Benchmark for Cu2Te2O5Cl2 (P-4)

Volume. Calculations give 17.06 Å³/atom with r2SCAN+U and 17.02 Å³/atom with r2SCAN. In the lab it is 16.68 Å³/atom (diffraction).